Calculated properties

DFT (r2SCAN) predicts that CoPt₂NiSi₄ (Pm) (at 1.5 GPa) has a cell parameter a of 5.267 Å, a lattice parameter b of 3.445 Å, a c-axis length of 5.851 Å, a density ρ of 9.699 g/cc, a mean NN distance of 2.314 Å and a min. Ni–1NN distance of 2.255 Å.
DFT (PBEsol) predicts that B2 MgAg has a C44 of 55.75 GPa, a Poisson's ratio from the Hill-averaged bulk and shear moduli of 0.315, a v_L (polycrystal) of 4.275 km s⁻¹, a transverse acoustic velocity v_T in polycrystalline form of 2.222 km s⁻¹ and a Θ_D (elastic) of 284.0 K. As measured, MgAg (Pm-3m) has a C44 of 51.7 GPa (beta', single crystal, 77 K).
DFT (PBEsol) predicts that CdGa₂Se₄ (Fmm2) has a density ρ of 5.380 g/cc and a mean NN distance of 2.465 Å. Measurements on CdGa2Se4 (defect chalcopyrite, I-4) find a density of 5.32 g/cm³.
PBE+D3(BJ) predicts that NaAlBr₄ (Cmmm) has a density ρ of 3.745 g/cc, a mean NN distance of 2.546 Å, a cell parameter a of 8.956 Å, a lattice parameter b of 9.498 Å, a c-axis length of 3.853 Å and an average distance from the Na site to its 4 nearest neighbors of 2.810 Å.
PET-OMat-S (machine-learned potential) gives HfNb₃O₈ (Cm) (remark: without LO-TO splitting) a highest phonon wavenumber at q = 0 (without LO–TO splitting) of 789 cm^-1.
DFT (PBE) predicts that monoclinic CoGe (C2/m) (+1.5% (001) biaxial strain) has an atomic volume of 13.7 A^3/atom.
DFT (PBEsol) predicts that Sr2HfTiO6 (Pmm2) (-1.5% biaxial strain in the (100) plane) has a cell parameter a of 4.043 Å, a lattice parameter b of 7.814 Å, a c-axis length of 3.997 Å, a density ρ of 6.543 g/cc, a mean NN distance of 2.083 Å and a min. Hf–1NN distance of 1.980 Å.
DFT (PBEsol) predicts that SnMgO₂ (P2₁/m) (-1% (001) biaxial strain) has an electron effective mass of 0.62 m₀.
DFT (PBEsol) predicts that MgZnO₂ (P3m1) (-2.25% (0001) biaxial strain) has a strain perpendicular to the (0001) plane of 2.408 %.
DFT (PBEsol) gives Mg₂SSe (R3m) (remark: without LO-TO splitting) a highest phonon wavenumber at q = 0 (without LO–TO splitting) of 339 cm^-1.
PBE+D3(BJ) predicts that CdZnSe₂ (P3m1) (+1.5% [0001] uniaxial strain, lateral dimensions fixed) has an electron effective mass of 0.07 m₀.
DFT (PBEsol) gives rock-salt ScN a v_L (polycrystal) of 9.960 km s⁻¹, a transverse acoustic velocity v_T in polycrystalline form of 6.161 km s⁻¹ and a Θ_D (elastic) of 906.0 K. Experimentally, it has a Debye temperature of 721 K.
SevenNet-l3i5 (machine-learned potential) predicts that Cs₄IrPtF₁₂ (P3̄m1) has a lowest zone-centre optic mode frequency (negative when imaginary) of 25.30 cm^-1.
EAM (force field) gives TiW (Pm3̄m) (under biaxial strain of +1% in the (001) plane, other dimensions fixed) an E_strain of 5.324 meV per atom and a ⟨σ_∥⟩ (tension positive) of 5.062 GPa.
DFT (PBE) gives PdZnP₄ (Pc) (ε_[001] = -1%, uniaxial) an electron effective mass of 0.29 m₀.
DFT (r2SCAN) predicts that AlN (remark: without LO-TO splitting) has a highest phonon wavenumber at q = 0 (without LO–TO splitting) of 739 cm^-1. Experimentally, AlN (F-43m) has a highest zone-centre phonon of 646 cm⁻¹ (film, infrared spectroscopic ellipsometry).
SevenNet-l3i5 (machine-learned potential) gives LiCu₃Al₄O₈ (C2) a Hill-averaged shear modulus G_H of 35.83 GPa, an E_Hill of 94.82 GPa, a Poisson's ratio from the Hill-averaged bulk and shear moduli of 0.323, a v_L (polycrystal) of 5.977 km s⁻¹, a transverse acoustic velocity v_T in polycrystalline form of 3.056 km s⁻¹ and a Θ_D (elastic) of 448.6 K.
DFT (PBE) gives IrCoNiSi₆ (I4mm) (at 3 GPa) a DOS near E_F (about ±0.2 eV) of 0.282 states/eV per atom.
DFT (LDA) predicts that Mn₃ZnN (Pm3̄m) (-3% (001) biaxial strain) has a DOS near E_F (about ±0.2 eV) of 1.016 states/eV per atom, a spin polarization near the Fermi level of 0.88 % and a maximum local spin moment of 1.064 Bohr magnetons. In the lab, unstrained Mn3ZnN (cubic, Pm-3m) shows an ordered moment of 1 μB (for Mn, 4.2 K, Mn II site).
DFT (PBEsol) predicts that K₃NbO₈ (I4̄2m) (+2.4% (100) biaxial strain) has an atomic volume of 15.4 A^3/atom.
DFT (PBEsol) gives CsPbBr3 (Amm2) (+2.4% uniaxial strain along [010], other dimensions held) a hole effective mass (harmonic mean over directions) of 0.215 m₀, an E_strain of 1.909 meV per atom and a stress along the uniaxial loading direction (positive for tension) of 0.743 GPa. Measurements on unstrained CsPbBr3 (Pnma) find a hole mass of 0.26 m_e (angle-resolved photoelectron spectroscopy).
AM05 gives GeSi2 (Cm) (at 6 GPa) a hole effective mass (harmonic mean over directions) of 0.211 m₀.
rigid-ion Morse (force field) gives SiGe₃O₈ (Immm) (at 6 GPa) an atomic volume of 9.0 A^3/atom.
PET-OMat-S (machine-learned potential) predicts that Ru₃Fe₂AlO₉ (Cmmm) (remark: not the ground state) has an atomic volume of 11.5 A^3/atom.